DFT results

| Formula | Symmetry | System | Method | Remark | Volume [Å³/atom] | experiment |
|---|---|---|---|---|---|---|
| S₃SbZn | C2/m | - | r²SCAN+rVV10+SOC | - | 23.2 | - |
| HfMoRhZr | F-43m | - | optB88-vdW | - | 17.8 | - |
| MgZn2S3 | I-4m2 | at 2 GPa | DFT-PBEsol | - | 19.8 | - |
| LiAuH2 | R-3m | - | SevenNet-l3i5+D3(BJ) (machine-learned potential) | - | 10.7 | - |
| AcBaBrO₂ | I4mm | - | MACE-MPA-0 (machine-learned potential) | - | 26.5 | - |
| Cd₄Se₅TeZn₂ | P3m1 | 1.5 GPa | DFT-PBEsol | - | 26.4 | - |
| Ag4Cu | I4/mmm | - | BEEF-vdW | - | 17.4 | - |
| FePTe | P2₁/c | - | DFT-PBEsol | - | 16.1 | - |
| LuO₆Sr₂W | C2/m | - | r²SCAN+D3(BJ)-ATM | - | 13.5 | - |
| GaIn4As5 | Cm | - | N12 | - | 26.9 | - |
| WO3 | P4/nmm | -1.2% biaxial strain in the (100) plane | rev-vdW-DF2 | - | 13.7 | unstrained WO3 (P4/nmm): volume = 13.83 Å³/atom (diffraction) |
| Al₂AuNb | P4/mmm | biaxial ε∥ = +2%, (100) plane | PET-OMat-S (machine-learned potential) | - | 16.6 | - |
| BaBiBrMg | R-3m | - | DFT-PBEsol | - | 34.6 | - |
| RbO2Cl | Cmcm | - | DFT-r2SCAN | - | 20.0 | - |
| AcBrGeMg | R-3m | - | MACE-MPA-0+D3(BJ) (machine-learned potential) | - | 29.3 | - |
| L21 AlCo₂Ta | - | - | DFT (LDA) | doubtful | 12.4 | - |
| PdCu2 | C2/m | - | optPBE-vdW | - | 13.4 | - |
| Ca₃O₇Ti₂ | I4/mmm | - | DFT-PBEsol | - | 11.9 | - |
| Cu₂P₂Zr | P-3m1 | - | PET-OMat-S (machine-learned potential) | - | 15.6 | - |
| Be2Sn2P3Sb | C2 | - | DFT-HSE06 | - | 21.5 | - |
| AsB₄InPSb₃ | P1 | - | PET-OMAD-S (machine-learned potential) | - | 17.8 | - |
| AgCuZn | P3m1 | - | HSEsol+SOC | - | 14.3 | - |
| Ag₂Rh₃Sb | P-3m1 | biaxial ε∥ = -2.4%, (0001) plane | PET-OMAD-S (machine-learned potential) | - | 15.0 | - |
| LaSi₂SrZn₂ | P-3m1 | - | DFT-r2SCAN | - | 23.2 | - |